{"compound": "bct Si", "space_group": "I4/mmm", "method": "PW91", "mean atomic volume [Å^3/atom]": 21.6, "measured": "Si (Fd-3m): volume 20.02 Å³/atom (298 K, diffraction)"}
{"compound": "Ga₂NP", "space_group": "P3m1", "method": "PBE+D3", "remark": "doubtful", "mean atomic volume [Å^3/atom]": 15.8}
{"compound": "LaPt₂Si", "space_group": "R3̄m", "system": "uniaxially strained by +1% along [112̄0]", "method": "GGA-PBEsol", "mean atomic volume [Å^3/atom]": 19.9}
{"compound": "HfZrGe₂O₈", "space_group": "I4̄", "system": "under an applied pressure of 5 GPa", "method": "PET-OMat-S (machine-learned potential)", "mean atomic volume [Å^3/atom]": 10.4}
{"compound": "CsCl-type LiHg", "space_group": "Pm-3m", "method": "PET-MAD-S 1.6 (machine-learned potential)", "mean atomic volume [Å^3/atom]": 17.9, "measured": "volume 17.76 Å³/atom (diffraction)"}
{"compound": "ZnSiO₃", "space_group": "Ibam", "system": "under biaxial strain of -2.25% in the (001) plane", "method": "GGA-PBE", "mean atomic volume [Å^3/atom]": 14.0, "measured": "unstrained ZnSiO3 (C2/c): volume 11.05 Å³/atom (diffraction)"}
{"compound": "AuAgZn₆", "space_group": "R3̄m", "method": "PET-OMat-S (machine-learned potential)", "mean atomic volume [Å^3/atom]": 15.6}
{"compound": "Ca₂ZrFeO₆", "space_group": "Fm3̄m", "method": "PET-OMat-S (machine-learned potential)", "mean atomic volume [Å^3/atom]": 12.6}
{"compound": "ZrOTe", "space_group": "F4̄3m", "method": "SCAN", "mean atomic volume [Å^3/atom]": 21.3}
{"compound": "LaGaO3", "space_group": "Imma", "system": "-0.75% biaxial strain in the (010) plane", "method": "r2SCAN+D4", "mean atomic volume [Å^3/atom]": 11.6, "measured": "unstrained LaGaO3 (Pnma): volume 11.74 Å³/atom (diffraction)"}
{"compound": "rock-salt MgSe", "method": "r2SCAN+D3(BJ)-ATM", "mean atomic volume [Å^3/atom]": 20.2}
{"compound": "CaGeP2", "space_group": "P3m1", "method": "GGA-PBEsol", "mean atomic volume [Å^3/atom]": 25.7}
{"compound": "GeSi₂", "space_group": "Cm", "system": "uniaxially strained by +0.75% along [001]", "method": "Tersoff (force field)", "mean atomic volume [Å^3/atom]": 20.9}
{"compound": "MnPO₃", "space_group": "C2/m", "method": "rev-vdW-DF2", "mean atomic volume [Å^3/atom]": 11.8}
{"compound": "MgZnAsF", "space_group": "P3m1", "method": "PBE+D3(BJ)-ATM", "mean atomic volume [Å^3/atom]": 20.3}
{"compound": "EuOs₂B₂", "space_group": "Fddd", "method": "PBE+U", "mean atomic volume [Å^3/atom]": 15.4}
{"compound": "Mg2CdZn5O8", "space_group": "R3m", "method": "SevenNet-0 (machine-learned potential)", "mean atomic volume [Å^3/atom]": 12.9}
{"compound": "ordered Hf₀.₅Zr₀.₅O₂", "space_group": "Cmmm", "method": "PET-OMat-S (machine-learned potential)", "mean atomic volume [Å^3/atom]": 12.9}
{"compound": "NiCuIn₃", "space_group": "P3m1", "system": "uniaxially strained by -1% along [11̄00]", "method": "PET-OMat-S (machine-learned potential)", "mean atomic volume [Å^3/atom]": 18.9}
{"compound": "ordered CaBr₁.₅Cl₀.₅", "space_group": "Pm", "method": "MACE-MPA-0 (machine-learned potential)", "mean atomic volume [Å^3/atom]": 32.9}
{"compound": "cinnabar-type HgTe", "method": "GGA-PBE", "mean atomic volume [Å^3/atom]": 33.8, "measured": "HgTe (F-43m): volume 33.85 Å³/atom (diffraction)"}
{"compound": "MoAg", "space_group": "Cmmm", "method": "optB88-vdW", "mean atomic volume [Å^3/atom]": 16.4}
{"compound": "Si₃GeN₄SeO", "space_group": "P1", "system": "under biaxial strain of -0.75% in the (100) plane", "method": "GGA-PBEsol", "mean atomic volume [Å^3/atom]": 12.9}
{"compound": "ordered Sn₀.₂₅Si₀.₇₅O₂", "space_group": "C2/m", "method": "PET-OMat-S (machine-learned potential)", "mean atomic volume [Å^3/atom]": 9.1}